{"formula": "B1 Co2 Si1 Y1", "sg": "I4mm", "xc": "r2SCAN", "volume [Å³ per atom]": 12.9}
{"formula": "ordered Mg0.5Zn0.5SnO3", "sg": "Imm2", "xc": "MS1", "remark": "doubtful", "harmonic mean of the directional hole effective masses [m_0]": 1.421}
{"formula": "1T-tantalum(IV) sulfide", "case": "[11-20] axis strained uniaxially by +2.4%", "xc": "optB88-vdW", "volume [Å³ per atom]": 19.9, "experiment": "unstrained TaS2 (Fmm2): volume = 35.06 Å³/atom (diffraction)"}
{"formula": "ordered MgSnP1.5As0.5", "sg": "C2", "case": "+1.5% equibiaxial strain in (001)", "xc": "HISS", "calculated band gap [eV]": 2.26}
{"formula": "B1 Ga1 P2", "sg": "Cm", "xc": "PBEsol", "E_f [eV/atom]": -0.19}
{"formula": "cupric sulfide", "sg": "P63mc", "case": "+2.4% equibiaxial strain in (0001)", "xc": "HSE06", "calculated band gap [eV]": 0.00}
{"formula": "Ba1 Cu2 Hf1 Te4", "sg": "I222", "xc": "PET-OMAD-S (machine-learned potential)", "softest optical mode frequency at q = 0 (negative if unstable) [cm⁻¹]": -54.45}
{"formula": "InGaBP3", "sg": "P63mc", "case": "-3% biaxial strain in the (0001) plane, other dimensions held", "xc": "PBEsol", "softest optical mode frequency at q = 0 (negative if unstable) [cm⁻¹]": 33.86}
{"formula": "Ca2Cu", "sg": "I4/mmm", "xc": "PBEsol", "remark": "without LO-TO splitting", "highest phonon wavenumber at q = 0 (without LO–TO splitting) [cm⁻¹]": 187}
{"formula": "cesium hexachloroniobate(V)", "sg": "R-3", "xc": "r2SCAN-L", "volume [Å³ per atom]": 28.7}
{"formula": "alpha-quartz GeO2", "sg": "P3121", "case": "+1.5% biaxial strain in the (0001) plane", "xc": "r2SCAN", "low-frequency dielectric constant": 5.9, "experiment": "unstrained GeO2 (P42/mnm): static permittivity = 14.5 (single crystal, in the basal plane, infrared reflectance)"}
{"formula": "L12 Ni3Fe", "sg": "Pm-3m", "case": "-3% uniaxial strain along [110], other dimensions held", "xc": "PBEsol", "magnetization M [Bohr magnetons per atom]": 1.17, "experiment": "unstrained Ni3Fe (Cu3Au type, Pm-3m): saturation moment per atom = 1.2 μB (ordered, approximate)"}
{"formula": "Cl6 Pb1 Tl2", "sg": "P-3m1", "xc": "r2SCAN", "volume [Å³ per atom]": 29.2}
{"formula": "Bi1 Cs1 K2", "sg": "Fm-3m", "case": "fixed CsK2Sb cell", "xc": "LDA", "calculated minimum direct band gap [eV]": 0.890}
{"formula": "Au2 Ga1 Sr1 Zn1", "sg": "I-4m2", "xc": "r2SCAN+D3(BJ)", "N(E) within ~0.2 eV of EF [states/eV per atom]": 0.436}
{"formula": "Ir1 Sb1 Zr1", "sg": "F-43m", "xc": "PBEsol", "low-frequency dielectric constant": 22.1}